Calculated properties

rhombohedral yttrium rhodium germanide (Y2Rh3Ge) (R-3m) by DFT (r2SCAN) => resistivity ρ at 300 K 27.1 μΩ·cm
monoclinic rubidium tin zinc telluride (Rb2SnZn2Te4) (C2/m) by PBEsol+U (remark: doubtful) => CBM effective mass 0.40 m₀
RbClF6 (R-3m), on the lattice of RbBrF6 by DFT (PBEsol) => direction-averaged optical dielectric constant 2.311, long-wavelength index of refraction (isotropic average) 1.520, optical anisotropy Δn (ne − no) 0.032
RbCsSe (P4/nmm) by DFT (PBEsol) (remark: doubtful) => mh* (harmonic average over directions) 1.720 m₀
rhombohedral strontium nickel silicide (SrNi2Si) (R-3m) by DFT (PBEsol) => calculated bandgap energy 0.00 eV
In3GaP3Sb (Pmm2) by hybrid DFT (HSE06) => CBM effective mass 0.07 m₀
In2GaAlSb3As (P1), +2% biaxial strain in the (001) plane, other dimensions held by hybrid DFT (HSE06) => calculated min. direct gap 0.505 eV, E_strain 8.397 meV atom⁻¹, average in-plane stress (tensile positive) 2.266 GPa
cubic intermetallic TaPtGa (F-43m) by DFT (LDA) (remark: doubtful) => mh* (harmonic average over directions) 0.239 m₀
rhombohedral indium aluminum nitride (In2Al3N5) (R3m), P = 5 GPa by DFT (r2SCAN) => average volume per atom 12.1 Å^3/atom
hexagonal bismuth selenobromide (P6_3mc), +2.25% equibiaxial strain in (0001) by r2SCAN+D3(BJ) => E_strain 6.361 meV atom⁻¹, average in-plane stress (tensile positive) 1.394 GPa
tetragonal lanthanum titanium niobium germanide (La2TiNbGe2) (P-4m2), -1% equibiaxial strain in (001) by hybrid DFT (HSE06) (remark: without LO-TO splitting) => top zone-centre optical mode 279 cm-1
NiSn (Pmmn) by hybrid DFT (HSE06) => average volume per atom 16.4 Å^3/atom [expt.: NiSn (P63/mmc): volume 18.18 Å³/atom (diffraction)]
orthorhombic Na2HgSiS2Se2 (Fmm2) by DFT (PBEsol) => lowest optical-branch frequency at the BZ center (negative for an imaginary mode) 28.44 cm-1
orthorhombic gallium aluminum antimonide (GaAl2Sb3) (C222_1) by DFT (PBEsol) => transverse acoustic velocity vT in polycrystalline form 2.520 km s⁻¹, θD from elastic constants 271.3 K
cubic zinc oxide (F-43m), uniaxially strained by +1.2% along [001] by DFT (PBEsol) => average volume per atom 11.9 Å^3/atom [expt.: unstrained ZnO (P63mc): volume 11.90 Å³/atom (293 K, diffraction)]
W (Im-3m), +1.5% uniaxial strain along [110] by MS2 => DOS within ~0.2 eV of EF 0.451 states/eV per atom, Fermi-surface average of vF 8.124 10⁵ m/s, Drude ħω_p (rms average over x, y and z) 7.538 eV, direction-averaged ρλ 8.437 10⁻¹⁶ Ω m² [expt.: W (Im-3m): product of resistivity and mean free path 10.1 10⁻¹⁶ Ω m² (film, by Fuchs' model, Fuchs-Sondheimer fit of resistivity against thickness); unstrained W (Im-3m): plasma energy 6.2 eV (295 K, Drude fit)]